Task: estimate the DFT (PBEsol) result for AlMg5Ni6 in Immm.
Answer: heat of formation -0.21 eV per atom

Task: estimate the PET-MAD-S 1.6+D3(BJ) (machine-learned potential) result for C14H4Br6N4 in P-1.
Answer: cell volume per atom 15.1 Å³ per atom

Q: What does DFT (PBEsol) give for Al3MoRu2 in P4/mmm (at the lattice parameters of Ti3MoRu2)?
A: The near-Fermi-level density of states (DOS, window half-width ≈ 0.2 eV) is 0.780 states/eV per atom, the VRH shear modulus G is 80.81 GPa, the VRH Young's modulus is 207.8 GPa, the elastic constant C11 is 231.6 GPa, the elastic constant C12 is 124.2 GPa and the elastic constant C13 is 126.3 GPa.

Task: estimate the PBEsol+SOC result for Ba3IrO6 in C2/m (-1.2% isotropic strain within the (010) plane).
Answer: net spin moment 0.24 μB per atom

Task: estimate the r2SCAN+SOC result for Al2Cu2InSc2Sn in Cmmm.
Answer: calculated energy gap 0.00 eV

Q: What does DFT (PBEsol) give for NiPtW6 in P4/mmm?
A: The near-Fermi-level density of states (DOS, window half-width ≈ 0.2 eV) is 0.782 states/eV per atom.

Q: What does r2SCAN meta-GGA give for In3AlSb4 in Amm2?
A: The cell volume per atom is 33.7 Å³ per atom.

Q: What does OFR2 give for GeNbTa in P4/nmm?
A: The calculated energy gap is 0.00 eV.

Q: What does rev-vdW-DF2 give for 1T-S2Ta (-2.25% strain along the [11-20] axis, no transverse cell relaxation)?
A: The near-Fermi-level density of states (DOS, window half-width ≈ 0.2 eV) is 0.459 states/eV per atom, the average Fermi velocity is 5.662 10⁵ m/s, the strain energy is 5.653 meV/atom and the axial stress under uniaxial loading (tensile positive) is -4.261 GPa.

Task: estimate the HSE06 hybrid DFT result for Mg2PbSe4Sn in Pmm2 (remark: doubtful: it includes the strain energy of another functional's geometry).
Answer: heat of formation -0.90 eV per atom

Experimentally, Cs2SnBr4I2 (alloy, Fm-3m) has an optical gap of 1.63 eV (film, UV-vis-NIR absorption edge).
Task: estimate the DFT (PBEsol) result for Cs2SnBr4I2 in I4/mmm.
Answer: calculated energy gap 0.61 eV

Q: What does EAM (force field) give for Fe3CoPt2 in P2/m (-2.4% biaxial strain in the (010) plane)?
A: The strain energy is 11.13 meV/atom and the average in-plane stress (tensile positive) is -5.950 GPa.

Q: What does rev-vdW-DF2 give for LuFeNO in P4/mmm (spins 90° spiral)?
A: The net spin moment is 0.00 μB per atom.

Q: What does r2SCAN-L give for MoO2 in Pa-3?
A: The near-Fermi-level density of states (DOS, window half-width ≈ 0.4 eV) is 0.263 states/eV per atom, the degree of spin polarisation around EF is 89.20 % and the largest on-site spin moment is 1.884 μ_B.

Task: estimate the MACE-MPA-0 (machine-learned potential) result for BaBi2Zn2 in I4/mmm.
Answer: elastic constant C44 21.69 GPa, Poisson's ratio from the Hill-averaged bulk and shear moduli 0.368, polycrystalline longitudinal sound velocity 2.583 km/s, aggregate shear-wave velocity VS 1.181 km/s and ΘD (elastic) 128.8 K

Q: What does PET-OMat-S (machine-learned potential) give for CdTe2Zn in R3m (-2% isotropic strain within the (0001) plane)?
A: The strain energy is 6.304 meV/atom and the average in-plane stress (tensile positive) is -1.585 GPa.

Measurements on unstrained CuGaTe2 (chalcopyrite, I-42d) find a band gap of 1.18 eV.
Q: What does GW (G0W0@PBE) give for chalcopyrite CuGaTe2 (uniaxial [110] strain of +0.5%)?
A: The calculated minimum vertical band gap is 0.948 eV.

Task: estimate the DFT (PBEsol) result for Co2GaNb2P in I-42d.
Answer: conduction-band effective mass 0.85 m₀

Q: What does DFT (PBEsol) give for AlAsAu2Se4 in I-4?
A: The cell volume per atom is 25.3 Å³ per atom.

Task: estimate the rev-vdW-DF2 result for TeAsI in P21/m (remark: without LO-TO splitting).
Answer: highest-frequency Γ mode without LO–TO splitting 206 cm^-1

Q: What does r2SCAN meta-GGA give for Ag2AlBaTe4 in I-42m?
A: The heat of formation is -0.74 eV per atom.

Q: What does DFT (PBEsol) give for GaMn2Ta in P4/mmm?
A: The bulk modulus K is 214 GPa.

Q: What does HSE06 hybrid DFT give for MgYRh2Ga2 in P-3m1?
A: The bulk modulus K is 107 GPa.

Q: What does r2SCAN meta-GGA give for TlPtF3 in Pm-3m?
A: The cell volume per atom is 16.3 Å³ per atom.

Experiment gives BF2 (P21/c) a volume of 14.07 Å³/atom (diffraction).
Task: estimate the rev-vdW-DF2 result for BF2 in P42/mnm (remark: doubtful: two programs disagree under rev-vdW-DF2).
Answer: cell volume per atom 12.2 Å³ per atom

Task: estimate the SevenNet-l3i5+D3(BJ) (machine-learned potential) result for Hf3PtSe8 in P1 (-3% isotropic strain within the (001) plane).
Answer: strain energy 11.92 meV/atom and average in-plane stress (tensile positive) -2.992 GPa

Q: What does HSE06 hybrid DFT give for CaGa2 in P6/mmm (remark: doubtful: it relaxed to a cell whose proportions differ from the given one's by over 8%)?
A: The cell volume per atom is 23.3 Å³ per atom.

Q: What does rev-vdW-DF2 give for Se4SnW in P2/m?
A: The near-Fermi-level density of states (DOS, window half-width ≈ 0.2 eV) is 0.395 states/eV per atom.

Task: estimate the DFT (PBEsol) result for Zn5HgSe3Te3 in P3m1 (at 0.5 GPa).
Answer: cell volume per atom 25.8 Å³ per atom

Q: What does DFT (PBEsol) give for CrRh3 in Pm-3m?
A: The lattice constant a is 3.739 Å, the crystallographic density Dx is 11.46 g/cc, the mean nearest-neighbor separation is 2.644 Å, the minimum first-shell distance around Rh is 2.644 Å and the d_max from Rh to its first coordination shell is 2.644 Å.

Q: What does rVV10 give for C12H14Ru in P212121?
A: The frequency of the lowest Γ-point optical mode (negative values denote imaginary frequencies) is 29.63 cm^-1.

Q: What does SCAN+rVV10 give for C3H8ClNO4 in P21/c (under 1 GPa pressure)?
A: The conduction-band effective mass is 1.24 m₀.